Calculated properties

LDA run on Cu2GeS3 in Imm2, orthorhombic, rhodium-for-germanium substitution, 1 in 5 finished: DOS near E_F (about ±0.4 eV) = 0.255 states/eV per atom
HSE06 run on YScInN3 in Pmmn, (010) surface, 7.1 Å film finished: conduction band minimum below the vacuum level = 2.01 eV
PBEsol run on Sc3SiC in Pm-3m, cubic, neutral carbon on the silicon site, 35-atom cell, from the pure elements finished: formation enthalpy = 4.24 eV
vdW-DF3-opt1 run on BiBaS2F in P4/nmm, tetragonal, (1 0 0) face, 4.2 Å film finished: calculated direct gap E_g,dir = 1.342 eV
PET-OMat-S (machine-learned potential) run on Ni5Pt4Mn4 in I4/m, tetragonal (remark: not the ground state) finished: B_0 = 157 GPa
r²SCAN run on Ba2TiMoO6 in Fm-3m, neutral Ti vacancy, 40-atom cell finished: mean outward relaxation of the nearest neighbours around the defect = 0.176 Å, maximum host-atom displacement Δr_max = 0.176 Å
PET-OMat-S+D3(BJ) (machine-learned potential) run on AlGa2InSe4 in P3m1, trigonal, neutral aluminum on the selenium site (site 3 of 8), 48-atom cell, from the pure elements finished: formation enthalpy = 3.25 eV
PBEsol run on ZrTaC2 in P4/nmm, (100) surface, 9.6 Å film finished: vacuum work function = 3.64 eV
LAK run on AlIrV6 in Pm-3, cubic, neutral iridium on the aluminum site, 32-atom cell finished: DOS near E_F (about ±0.4 eV) = 0.826 states/eV per atom
r²SCAN run on Ca2CdAsSb in Cmc21 finished: harmonic average of the effective mass of holes over crystal directions = 0.424 mₑ, median energy of optical transitions = 3.477 eV
HSE12s run on Sn4S3SeTe4 in P3m1, trigonal, vanadium-for-tin substitution (site 1 of 4), 1 in 12 finished: DOS near E_F (about ±0.4 eV) = 0.223 states/eV per atom
PBEsol run on Co2PtPdGe2 in P4mm, tetragonal, neutral cobalt on the palladium site, 24-atom cell, from the pure elements finished: formation enthalpy = 1.00 eV
PET-OMat-S (machine-learned potential) run on Au3Pd3Mg in P63/m, hexagonal, copper-for-palladium substitution, 1 in 12 finished: substitution energy = 0.29 eV
HSE06 run on IrSr2, slab cut parallel to the (110) plane, about 8 Å thick, with Rh for the outermost Ir finished: calculated bandgap energy = 0.00 eV
r²SCAN run on Ag6SiSO8 in I41/amd finished: a-axis length = 6.933 Å, c-axis length = 18.06 Å [lab value: a = 7.06, c = 17.66 Å (diffraction)]
PET-OMat-S (machine-learned potential) run on Ni4Co3 in I4/mmm, tetragonal finished: formation energy from the elements = -0.01 eV atom⁻¹
PBEsol run on antiperovskite InSc3N in Pm-3m, cubic, strontium-for-indium substitution, 1 in 8 finished: DOS near E_F (about ±0.4 eV) = 0.697 states/eV per atom
HSE06 run on FeUSi in Pnma, orthorhombic finished: DOS near E_F (about ±0.4 eV) = 0.932 states/eV per atom
LDA run on PtNi3Si4 in P21/m (remark: doubtful: it includes the strain energy of another functional's geometry) finished: formation energy from the elements = -0.60 eV atom⁻¹
PBEsol run on NbZr3N3 in Cmcm, orthorhombic, (0 0 1) face, 9.2 Å film finished: vacuum work function = 2.99 eV
SCAN+rVV10 run on CdPb3S2Se2 in R-3m, rhombohedral, (11-20) face, 10.4 Å film finished: conduction band minimum below the vacuum level = 4.18 eV
r²SCAN run on Sn3AsTe2 in I4/mmm, tetragonal, (1 1 0) face, 12.1 Å film finished: average distance from each atom to its closest neighbor = 2.873 Å, z_max − z_min of the slab's atomic positions = 9.566 Å, closest atom–atom distance = 2.751 Å
LC-ωPBE run on HgCdSeTe in P1, triclinic finished: calculated largest energy gap near the Fermi level = 5.080 eV, calculated E_LUMO − E_HOMO = 5.080 eV
PBEsol run on Zr5Te4 in I4/m, tetragonal, manganese-for-zirconium substitution (12-fold site), 1 in 15 finished: substitution energy = 1.58 eV